* CaMg2Bi2 (P-3m1): OFR2 atomic volume 29 Å³ per atom [experimental value: volume 29.57 Å³/atom (173 K, diffraction)]